Simulation summary

At the r2SCAN meta-GGA level, Hf6N(11-22) surface (P-31c) (remark: on (11−22), nearest to Hf) shows a barrier to splitting adsorbed H2O in r2SCAN of 0.13 eV and a transition-state energy for splitting H2O in r2SCAN of -0.877 eV.

At the r2SCAN+rVV10 level, CaSb2F8 (C2/m) shows a shear modulus of 14 GPa and a Young's modulus of 36 GPa.

At the r2SCAN meta-GGA level, Ag3SbO4 (P4122) shows an energy of formation of -0.77 eV/atom.

At the r2SCAN meta-GGA level, Ni4Ta3 (I4/mmm) shows a shear modulus of 90 GPa and a Young's modulus of 239 GPa.

According to r2SCAN meta-GGA, Rh8ScHoB8(001) surface (P-4m2) (remark: on (001), nearest to Ho and Rh) has an energy of CH4's fragments side by side in r2SCAN of 0.38 eV.

At the r2SCAN meta-GGA level, RhNiP(110) surface (P4/nmm) (spin-unpolarized) shows a surface energy of 1.81 J/m2.

At the HSE06 hybrid DFT level, Hf2Ca3O7 (Ccce) shows a calculated least direct gap of 5.64 eV.

At the r2SCAN meta-GGA level, AgLa3N (Pnma) shows a net moment of 0.00 μB/atom.

At the DFT (PBEsol) level, RbCeTe2 (R-3m) shows a shear modulus of 15 GPa and a Young's modulus of 38 GPa.

At the r2SCAN meta-GGA level, gamma-AgMgSb(100) surface shows a work function of 4.12 eV.

According to r2SCAN+rVV10, the (110) surface of Gd2Sb (I4/mmm) has a surface energy of 1.00 J/m2.

At the r2SCAN meta-GGA level, Ca2Bi2Se5 (P-3m1) shows a bulk modulus of 27 GPa.

According to r2SCAN meta-GGA, AgPd2Na(114) surface (I4/mmm) has a surface energy of 0.86 J/m2.

According to r2SCAN meta-GGA, Al3PdGd2 (P63/mmc) has a volume of 19.8 Å³/atom.

According to r2SCAN+rVV10, perovskite MgNaF3 (Pnma) has a volume of 11.0 Å³/atom. Measurements on MgNaF3 (Pnma) find a volume of 11.29 Å³/atom (diffraction).

At the r2SCAN+U level, NiO2 (R-3m) shows a density of 4.89 g/cm³ and an energy above competing phases of 144 meV/atom.

According to r2SCAN meta-GGA, a dilute solid solution of zinc in Mo2Nb2C3 (C2/m) has a heat of solution of Zn of 1.93 eV, a heat of solution of Zn at saturation of 2.00 eV and a change of volume by one atom of Zn of -0.5 Å³.

According to Boltzmann equation in PET-MAD, on a structure that the potential relaxed and DFT didn't, In2CuS3I (Cm) (temperature: 300) has a share of the lattice thermal conductivity that is tunnelling between modes at 300 K by the Boltzmann equation in a learned potential of 1.52 %, a share of the heat-carrying phonons' scattering that is by four-phonon collisions at 300 K by the Boltzmann equation in a learned potential of 14.5 %, a free path beyond which half of the heat is carried at 300 K by the Boltzmann equation in a learned potential of 54.3 nm, a lattice thermal conductivity along a at 300 K by the Boltzmann equation in a learned potential of 3.20 W/(m K), a lattice thermal conductivity along b at 300 K by the Boltzmann equation in a learned potential of 5.65 W/(m K) and a lattice thermal conductivity along c at 300 K by the Boltzmann equation in a learned potential of 3.02 W/(m K).

At the r2SCAN meta-GGA level, Mn12Ge5 (I4/m) shows a volume of 14.0 Å³/atom.

At the r2SCAN+rVV10 level, Hf2ScSb (I-4) shows a mean surface energy of the equilibrium shape of 1.643 J/m², a share of the equilibrium shape on its main form of face of 31 %, a flatness of the equilibrium shape of 1, an elongation of the equilibrium shape of 1.09, a sphericity of the equilibrium shape of 0.96 and a formation energy of a 5 nm particle of -0.253 eV per atom.

According to HSE06 hybrid DFT, RuSbS (P21/c) has a net moment of 0.00 μB/atom.

At the RPBE level, MgSc2N(0001) surface (P63/mmc) shows an adsorption energy of O by RPBE of -3.247 eV.

According to r2SCAN meta-GGA, Cu2BaGeS4(10-11) surface (P3121) (remark: may be polar) has a surface energy of 0.57 J/m2.

According to r2SCAN+rVV10, HgMg2Se3(001) surface (I-4m2) has an ionization energy of 6.12 eV.

According to r2SCAN+rVV10, the (11-21) surface of HgCd4Se5 (P3m1) has a surface energy of 0.44 J/m2.

At the HSE06 hybrid DFT level, InCaSrN (Cmcm) shows a calculated band gap of 0.00 eV.

At the r2SCAN meta-GGA level, a V_S⁰ center in chalcostibite CuSbS2 shows a change of the net moment by a vacancy of 0.00 μB.

According to DFT (PBEsol), Ga5Ag3La2 (P-4m2) has a bulk modulus of 86 GPa.

At the GW (G0W0 from r2SCAN) level, Th2S3-type Ti2O3 (Pnma) (start: r²SCAN) shows a calculated band gap of 0.62 eV. When Ti2O3 (corundum, R-3c) is measured, the band gap is 0.2 eV (298 K).

According to HSE06 hybrid DFT, V8BaO16 (P-1) has a net moment of 0.40 μB/atom.

According to the study of doping limits (r2SCAN, against HSE06's band edges), GaCa2GeN (P21/m) has a n-type doping limit below the conduction-band bottom of -0.66 eV and a p-type doping limit above the valence-band top of -0.75 eV.

At the r2SCAN+rVV10 level, Hg2GeSiP4 (I-4) shows a density of 6.04 g/cm³, an energy above competing phases of 8 meV/atom and a cohesive energy of 3.13 eV/atom.